[HSEsol] Nb2RuMo4 [R3m]: calculated band gap = 0.00 eV
[r2SCAN] Ti5W4 [P-3m1]: resistivity ρ at 300 K = 61.4 μΩ-cm
[PBEsol+SOC] CdHgMn2Te4 [P3m1], constrained to the CdHgZn2Te4 lattice: magnetization M = 1.24 Bohr magnetons per atom
[r2SCAN] Ga2SiSe [I-42d]: V/N = 23.1 Å3/atom
[r2SCAN] In3V2NiSe6 [P-62m] (remark: doubtful: the cell and its end members may not have kept one structure): InVSe2–InNiSe2 mixing energy (P-6m2 endmembers as reference) = 8.960 meV atom⁻¹
[HSE06] MgSnO3 [P21/m], -1.6% uniaxial strain along [010]: calculated minimum vertical band gap = 4.276 eV, energy relative to the unstrained structure = 2.430 meV atom⁻¹, uniaxial tensile stress (negative in compression) = -3.764 GPa
[r²SCAN+rVV10] Co5IrNi3 [P31m]: E_f = 0.01 eV/atom
[r2SCAN] PbFe2S4 [I4/m]: V/N = 22.5 Å3/atom
[vdW-DF3-opt2] MgAg2Te2 [P-3m1]: elastic modulus C33 = 93.68 GPa, elastic modulus C44 = 27.76 GPa, ν (Hill average) = 0.329, longitudinal wave velocity of the polycrystalline aggregate = 3.486 km/s, polycrystalline shear wave velocity = 1.758 km/s, Debye temperature from elastic wave velocities = 200.6 K
[MACE-MPA-0 (machine-learned potential)] Ba3Sc2O7 [I4/mmm]: E_f = -2.90 eV/atom
[PET-OMAD-S+D3(BJ) (machine-learned potential)] Mg2Cd3S5 [R-3m], +1% biaxial strain in the (10-10) plane: V/N = 18.4 Å3/atom
[HSEsol] ω-columbium [P6/mmm]: V/N = 17.8 Å3/atom; vs lab value: Nb (Im-3m): volume 18.56 Å³/atom (diffraction)
[LDA] alpha-ThSi2-type lanthanum digermanide: near-Fermi-level density of states (DOS, window half-width ≈ 0.2 eV) = 0.339 states/eV per atom
[optB88-vdW] TaWV2Ge2 [P4mm]: near-Fermi-level density of states (DOS, window half-width ≈ 0.2 eV) = 0.733 states/eV per atom
[r²SCAN+rVV10] 2H-tungsten(IV) selenide, +4.5% equibiaxial strain in (0001): lattice constant a = 3.448 Å, unit cell dimension c = 12.90 Å, theoretical density = 8.547 g/cc, average distance from each atom to its closest neighbor = 2.564 Å, minimum distance from Se to its nearest neighbors = 2.564 Å, maximum first-shell bond length around selenium = 2.564 Å; vs lab value: unstrained WSe2 (P63/mmc): a = 3.286 Å (synchrotron powder XRD); unstrained WSe2 (hexagonal, P63/mmc): density 9.2 g/cm³ (298 K)
[r²SCAN+D3(BJ)-ATM] K2ZrCl2I4 [C2/m]: E_f = -1.84 eV/atom